Simulation summary

With PBEsol on HSE06 bands with spin–orbit coupling, we obtain for chalcopyrite Ga2PAs an electron mobility averaged over all directions at 300 K of 833.3 cm2/V·s, a basal-plane component of the electron mobility tensor at 300 K of 838.5 cm2/V·s, a μe,∥c (300 K) of 822.9 cm2/V·s, a 300 K hole mobility μp, avg. over crystal directions of 337.0 cm2/V·s, a hole drift mobility μp (⊥ c, T = 300 K) of 330.7 cm2/V·s and a mobility of holes in the c direction at 300 K of 349.6 cm2/V·s. When GaP0.5As0.5 (alloy, F-43m) is measured, the electron mobility is 250 cm²/(V s) (single crystal, film, 1.5e+17 carriers per cm³, 300 K, epitaxial, n-type, Se, Te or Sn doped).
Calculations on AlB2N3 (space group Cm) with PBEsol on HSE06 bands with spin–orbit coupling yield an electron mobility averaged over all directions at 300 K of 97.17 cm2/V·s, an electron mobility at 300 K averaged over directions in the strained plane of 103.7 cm2/V·s and a mobility of electrons along the normal to the strained plane at T = 300 K of 84.21 cm2/V·s.
Calculations on MgZrIrAl (space group F-43m) with PBEsol on HSE06 bands with spin–orbit coupling yield an electron mobility averaged over all directions at 300 K of 28.99 cm2/V·s and a 300 K hole mobility μp, avg. over crystal directions of 76.27 cm2/V·s.
With PBEsol on HSE06 bands with spin–orbit coupling, we obtain for barium lead sulfide (BaPb2S3) (space group P-3m1) an electron mobility averaged over all directions at 300 K of 102.4 cm2/V·s, a basal-plane component of the electron mobility tensor at 300 K of 123.7 cm2/V·s, a μe,∥c (300 K) of 59.95 cm2/V·s, a 300 K hole mobility μp, avg. over crystal directions of 45.61 cm2/V·s, a hole drift mobility μp (⊥ c, T = 300 K) of 46.65 cm2/V·s and a mobility of holes in the c direction at 300 K of 43.54 cm2/V·s.
With PBEsol on HSE06 bands with spin–orbit coupling, we obtain for lithium nitride (Li3N) (space group Pm-3m) (-2% [001] uniaxial strain) an electron mobility averaged over all directions at 300 K of 496.9 cm2/V·s, an electron mobility along the stress direction at 300 K of 496.6 cm2/V·s, an average electron mobility perpendicular to the stress at 300 K of 497.0 cm2/V·s, a 300 K hole mobility μp, avg. over crystal directions of 32.68 cm2/V·s, a hole mobility parallel to the applied stress at 300 K of 29.86 cm2/V·s and an average hole mobility perpendicular to the stress at 300 K of 34.09 cm2/V·s.
Calculations on half-Heusler LiZnAs (space group F-43m) (at 3 GPa) with PBEsol on HSE06 bands with spin–orbit coupling yield an electron mobility averaged over all directions at 300 K of 270.9 cm2/V·s and a 300 K hole mobility μp, avg. over crystal directions of 254.5 cm2/V·s. In the lab, LiZnAs (F-43m) shows a hole mobility of 30 cm²/(V s) (1e+17 carriers per cm³, 295 K, Hall mobility, Hall effect). In the lab, LiZnAs (F-43m) at ambient pressure shows an electron mobility of 4.8 cm²/(V s).
With PBEsol on HSE06 bands with spin–orbit coupling, we obtain for wurtzite CdS (space group P6_3mc) (+3% equibiaxial strain in (0001)) an electron mobility averaged over all directions at 300 K of 345.4 cm2/V·s, an electron mobility at 300 K averaged over directions in the strained plane of 359.8 cm2/V·s, a mobility of electrons along the normal to the strained plane at T = 300 K of 316.6 cm2/V·s, a 300 K hole mobility μp, avg. over crystal directions of 29.18 cm2/V·s, a μh (strain-plane average, 300 K) of 18.75 cm2/V·s and a μh,⊥ (⊥ to strained plane, T = 300 K) of 50.04 cm2/V·s. Measurements on unstrained CdS (hexagonal, P63mc) find an electron mobility of 350 cm²/(V s) (300 K). Measurements on unstrained CdS (wurtzite, P63mc) find a hole mobility of 48 cm²/(V s).
Calculations on SnSi3 (space group P-4m2) (+3% uniaxial strain along [100]) with PBEsol on HSE06 bands with spin–orbit coupling (remark: doubtful) yield an electron mobility averaged over all directions at 300 K of 234.4 cm2/V·s, an electron mobility along the stress direction at 300 K of 541.6 cm2/V·s, an average electron mobility perpendicular to the stress at 300 K of 80.79 cm2/V·s, a 300 K hole mobility μp, avg. over crystal directions of 2076 cm2/V·s, a hole mobility parallel to the applied stress at 300 K of 349.4 cm2/V·s and an average hole mobility perpendicular to the stress at 300 K of 2940 cm2/V·s.
Calculations on GeSi3 (space group Cmcm) (-2.25% equibiaxial strain in (001)) with PBEsol on HSE06 bands with spin–orbit coupling (remark: doubtful) yield an electron mobility averaged over all directions at 300 K of 678.6 cm2/V·s, an electron mobility at 300 K averaged over directions in the strained plane of 285.5 cm2/V·s, a mobility of electrons along the normal to the strained plane at T = 300 K of 1465 cm2/V·s, a 300 K hole mobility μp, avg. over crystal directions of 2013 cm2/V·s, a μh (strain-plane average, 300 K) of 2804 cm2/V·s and a μh,⊥ (⊥ to strained plane, T = 300 K) of 430.2 cm2/V·s.
Calculations on Mg3Sb2 (space group P-3m1) with PBEsol on HSE06 bands with spin–orbit coupling yield an electron mobility averaged over all directions at 300 K of 365.9 cm2/V·s, a basal-plane component of the electron mobility tensor at 300 K of 356.4 cm2/V·s, a μe,∥c (300 K) of 384.8 cm2/V·s, a 300 K hole mobility μp, avg. over crystal directions of 243.6 cm2/V·s, a hole drift mobility μp (⊥ c, T = 300 K) of 114.2 cm2/V·s and a mobility of holes in the c direction at 300 K of 502.4 cm2/V·s. Experimentally, Mg3Sb2 (P-3m1) has an electron mobility of 19 cm²/(V s) (hexagonal, 300 K), an electron mobility of 20 cm²/(V s) (298 K), a hole mobility of 82 cm²/(V s) (hexagonal, 300 K), a hole mobility of 11.25 cm²/(V s) (single crystal, 2.2e+17 carriers per cm³, in the basal plane, 295 K, Hall mobility, dc Hall effect and four-probe resistivity) and a hole mobility of 82 cm²/(V s) (298 K).
Calculations on MgZn2S2Se (space group I-4m2) with PBEsol on HSE06 bands with spin–orbit coupling yield an electron mobility averaged over all directions at 300 K of 377.2 cm2/V·s, a basal-plane component of the electron mobility tensor at 300 K of 373.7 cm2/V·s, a μe,∥c (300 K) of 384.3 cm2/V·s, a 300 K hole mobility μp, avg. over crystal directions of 33.98 cm2/V·s, a hole drift mobility μp (⊥ c, T = 300 K) of 40.77 cm2/V·s and a mobility of holes in the c direction at 300 K of 20.40 cm2/V·s.
Calculations on GaAlBP3 (space group P3m1) (+1.5% biaxial strain in the (0001) plane) with PBEsol on HSE06 bands with spin–orbit coupling (remark: doubtful) yield an electron mobility averaged over all directions at 300 K of 265.4 cm2/V·s and an electron mobility at 300 K averaged over directions in the strained plane of 374.5 cm2/V·s.